Calculated properties

| formula | space group | case | method | remark | result | experiment |
|---|---|---|---|---|---|---|
| ordered MgS0.5Se0.5 | R3m, #160 | (11-20) slab, thickness t = 18.2 Å | PW91 | - | E_vac − E_CBM 3.27 eV | - |
| YInSc3AlN6 | Cm | - | GGA-PBE | doubtful: it includes the strain energy of another functional's geometry | mixing energy relative to Y2Sc3AlN6 and In2Sc3AlN6 in the Cm structure -6.344 meV/atom | - |
| InGaZnO4 | R3m | Hg substituting for Ga, 1 in 4 | r²SCAN | - | maximum atom-resolved spin moment 0.235 μ_B | - |
| calcium hexaboride | Pm-3m, #221 | - | MACE-MPA-0 (machine-learned potential) | - | average volume per atom 10.1 Å³/atom | volume = 10.17 Å³/atom (diffraction) |